When rhombohedral Mg2CdSnS4 (magnesium cadmium tin sulfide) (R3m) is calculated with DFT-HSE06, the calculated band-gap energy is 1.49 eV. We ran TASK on B3PAsSb (P3m1) (-0.8% uniaxial strain along [0001]) and found that its calculated band-gap energy is 0.81 eV. We ran DFT-r2SCAN on tetragonal Al1 As1 Ga4 N4 (I-4m2) and found that its calculated band-gap energy is 0.00 eV. When Sc4HfTiIr6 (C2/m) is calculated with SG4, the calculated band-gap energy is 0.00 eV. We ran r2SCAN+D3(BJ) on trigonal Mo1 S5 Se3 V3 (P3m1) and found that its calculated band-gap energy is 0.00 eV. When cubic trisilicon tetranitride (+3% isotropic strain within the (111) plane) is calculated with sX-LDA, the calculated band-gap energy is 3.75 eV. In experiments on unstrained Si3N4 (Fd-3m), the band gap is 5.05 eV. We ran DFT-PBEsol on monoclinic Be1 Br1 Cl2 Cs1 (Cc) and found that its calculated band-gap energy is 5.08 eV. We ran DFT-PBEsol on NiGe (P4/nmm) (-1.5% biaxial strain in the (110) plane) and found that its calculated band-gap energy is 0.00 eV. We ran DFT-HSE06 on M-type lutetium orthotantalate (C2/c) (uniaxially strained by -1% along [001]) and found that its calculated band-gap energy is 5.75 eV. When trigonal C4 Ge7 Sn1 (P3m1) (uniaxially strained by +1% along [11-20]) is calculated with DFT-HSE06, the calculated band-gap energy is 0.00 eV. When rhombohedral Bi2 In7 P3 Sb2 (R3m) is calculated with HISS, the calculated band-gap energy is 0.00 eV. We ran DFT-HSE06 on MgAgInSn (P3m1) and found that its calculated band-gap energy is 0.00 eV. We ran DFT-PBEsol on rhombohedral Cd5Sn3Se8 (cadmium tin selenide) (R-3m) (-3% isotropic strain within the (0001) plane) and found that its calculated band-gap energy is 0.00 eV. We ran LDA+U+SOC on trigonal SrLaPd2Sb2 (strontium lanthanum palladium antimonide) (P-3m1) and found that its calculated band-gap energy is 0.00 eV. When L12 MnNi3 (Pm-3m) (uniaxially strained by +1% along [110]) is calculated with HSE12s (remark: doubtful: the cell isn't fully relaxed), the calculated band-gap energy is 0.00 eV. In the lab, unstrained MnNi3 (ordered fcc, Pm-3m) shows a band gap of 0 eV (metallic, no gap). When aluminium arsenide (AlAs) (+0.75% isotropic strain within the (001) plane) is calculated with DFT-HSE06, the calculated band-gap energy is 2.04 eV. In experiments on unstrained AlAs (F-43m), the band gap is 2.16 eV.